Simulation summary

Ta2CN(110) slab (#36), thickness t = 8.2 Å
functional: PET-OMat-S (machine-learned potential)
surface energy γ: 2.60 J/m²

CaMnNiP2 (I-4m2), (100) surface, 3.8 Å film
functional: LDA
net spin moment: 0.47 μB/atom

W3Sn (#223)
functional: MACE-MPA-0 (machine-learned potential)
volume per atom: 16.6 Å³/atom

VAu (P21/m)
functional: rMGGAC
N(E) within ~0.2 eV of E_F: 0.692 states/eV per atom
average Fermi velocity: 3.676 10⁵ m/s

LaScC (#59), Ba_{La} center, 1/12 substitution
functional: r2SCAN
N(E) within ~0.4 eV of E_F: 0.797 states/eV per atom

Ga6P5Sb (Cm), (010) surface, 5.9 Å film
functional: mBEEF
valence band maximum below the vacuum level: 5.13 eV

LaMnRuP2 (I-4m2), (100) surface, 8.0 Å film
functional: HSE06
calculated bandgap energy: 0.00 eV

TeO3 (R-3c), Pd substituting for Te, 1 in 8
functional: r2SCAN
a-axis length: 4.917 angstrom
c lattice constant: 13.09 angstrom
average distance from the impurity site to the 6 nearest atoms: 1.961 angstrom
change in average atomic volume: -0.573 %

calcium silicon nitride (CaSiN2) (#122), (110) slab, thickness t = 9.2 Å
functional: LDA
calculated bandgap energy: 2.90 eV
lab value: bulk CaSiN2 (Pbca): optical gap = 4.5 eV (at an unstated temperature, by diffuse reflectance)

ilmenite-type LiNbO3 (R-3), Rh substituting for Nb, 1 in 8
functional: PBEsol+SOC
total magnetization of the cell: 1.968 Bohr magnetons
max. atomic spin moment m_s: 0.968 Bohr magnetons
largest single-atom μ_orb (magnitude): 0.234 Bohr magnetons

Be4Cu8Sn4PS15 (#8)
functional: LDA
calculated highest occupied to lowest unoccupied eigenvalue gap: 0.000 eV

Sn4S6SeTe (P3m1)
functional: rVV10
remark: doubtful
N(E) within ~0.4 eV of E_F: 0.204 states/eV per atom

ordered MoS0.5Te1.5 (#156), Va_{Te}^× center (site 3 of 3), supercell of 24 atoms
functional: MN15
remark: doubtful: the step to a band edge, which was taken from another method's bands, may not hold here
calculated width of the largest electronic gap close to E_F: 2.140 eV
calculated highest occupied to lowest unoccupied eigenvalue gap: 2.140 eV

Sr2SnGe2 (P4/mbm), neutral Sn-on-Ge antisite, 30-atom cell
functional: r2SCAN
remark: doubtful: the cell's symmetry or starting geometry may have kept it from a lower structure
average nearest-neighbor outward relaxation at the defect site: 0.101 angstrom
maximum displacement of a host atom from its unrelaxed position: 0.101 angstrom

CaMg5P4 (#164)
functional: r2SCAN
volume per atom: 20.5 Å³/atom

MgYSc2O (#123), Mg_{Y}^× center, 30-atom simulation cell, with respect to the elemental phases
functional: HSE06
remark: doubtful: it includes the strain energy of another functional's geometry
formation energy: 0.97 eV

orthorhombic ruthenium diboride, In_{Ru} center, 1/8 substitution
functional: PET-OMAD-S (machine-learned potential)
substitution energy: 4.92 eV

ZrVGe (I4/mmm), (001) surface, 14.4 Å film
functional: HSE06
calculated bandgap energy: 0.00 eV

ordered Hf0.6Ti0.4N (#139), Pb_{Hf} center (site 2 of 2), 1/15 substitution
functional: r2SCAN
remark: doubtful
substitution energy: 7.94 eV

Sr3In2Sn2(010) slab (#71), thickness t = 9.8 Å
functional: PBEsol
surface energy γ: 0.76 J/m²

Ba3Mg2Zn (P4/mmm)
functional: r2SCAN+D3(BJ)-ATM
N(E) within ~0.4 eV of E_F: 0.873 states/eV per atom

VRh (Cmmm), (100) surface, 14.4 Å film
functional: HISS
calculated bandgap energy: 0.00 eV

A15 Ti3Ir
functional: rSCAN
N(E) within ~0.4 eV of E_F: 1.249 states/eV per atom

KGeTaS5 (#2), Mo_{Ta} center, 1/6 substitution
functional: r2SCAN+rVV10
remark: doubtful: it includes the strain energy of another functional's geometry
substitution energy: 2.30 eV